First-principles data

* hexagonal Mg2SiO4 (magnesium orthosilicate) [P63mc, #186]: rigid-ion Morse (force field) atomic volume 11 Å3/atom; vs experiment: Mg2SiO4 (Pnma): volume 10.37 Å³/atom (diffraction)
* CoNi2B3 [Amm2], +1% biaxial strain in the (001) plane: PBE atomic volume 8 Å3/atom